Simulation summary

OFR2 predicts that PbSnZn2Te4 (C2/m) (remark: doubtful: it includes the strain energy of another functional's geometry) has a formation energy of -0.3 eV/atom. SCAN gives Al4P3Sb (P3m1) (remark: doubtful: it includes the strain energy of another functional's geometry) a formation energy of -0.6 eV/atom. r2SCAN+D3(BJ)-ATM predicts that VWO5 (P4/n) has a formation energy of -2.4 eV/atom. SCAN gives AuTlBr4 (C2/m) (remark: doubtful: it includes the strain energy of another functional's geometry) a formation energy of -0.6 eV/atom. DFT-LDA gives AlSc2In3N6 (P3m1) (remark: doubtful: it includes the strain energy of another functional's geometry) a formation energy of -1.0 eV/atom. GGA-PBEsol gives Ag2InGaSSe3 (P1) a formation energy of -0.4 eV/atom. r²SCAN predicts that MoNiAl2 (P4mm) has a formation energy of -0.2 eV/atom. HSE predicts that HfMo2CN2 (I4mm) has a formation energy of -0.6 eV/atom. r²SCAN gives GeRu2O6 (P-31m) a formation energy of -1.2 eV/atom. r²SCAN predicts that Sc3ZrSn2 (P-4m2) has a formation energy of -0.6 eV/atom. MACE-MPA-0 (machine-learned potential) predicts that La2NiAs2 (I4/mmm) has a formation energy of -1.0 eV/atom. GGA-PBEsol predicts that Al3P2As (Pmn2_1) has a formation energy of -0.5 eV/atom. optB88-vdW predicts that Ga2BiSbS4 (P2) (remark: doubtful: it includes the strain energy of another functional's geometry) has a formation energy of -0.5 eV/atom. DFT-LDA gives SrPbC4N4S4 (C2) (remark: doubtful: it includes the strain energy of another functional's geometry) a formation energy of -0.2 eV/atom. DFT-LDA predicts that ScAgSeTe (R-3m) (remark: doubtful: it includes the strain energy of another functional's geometry) has a formation energy of -0.9 eV/atom. GGA-PBEsol predicts that YAgF4 (P4/mmm) has a formation energy of -3.0 eV/atom. DFT-LDA predicts that LiPd2H (Fd-3m) has a formation energy of -0.1 eV/atom. RPA@r2SCAN predicts that GaB2As3 (P3m1) has a formation energy of -0.1 eV/atom. SCAN predicts that TiNbN2 (Pmma) has a formation energy of -1.5 eV/atom. GGA-PBEsol gives Mg2TiO4 (Imma) a formation energy of -2.9 eV/atom. In the lab, Mg2TiO4 (Fd-3m) shows a formation enthalpy of -2164 kJ/mol (298 K). TM gives Sb5AlN3P3 (P3m1) a formation energy of 0.3 eV/atom. DFT-LDA predicts that Ni2CuAl (Pmmm) has a formation energy of -0.4 eV/atom. In the lab, Ni2CuAl (alloy, Pm-3m) shows a formation enthalpy of -155.6 kJ/mol (high-temperature direct reaction calorimetry). PET-MAD-S 1.6 (machine-learned potential) gives Sn5S3Se2 (R-3m) a formation energy of -0.4 eV/atom. SCAN gives MgSiO3 (C2/m) (remark: doubtful: it includes the strain energy of another functional's geometry) a formation energy of -3.1 eV/atom. Experiment gives MgSiO3 (enstatite, Pbca) a formation enthalpy of -1548.9 kJ/mol (298 K).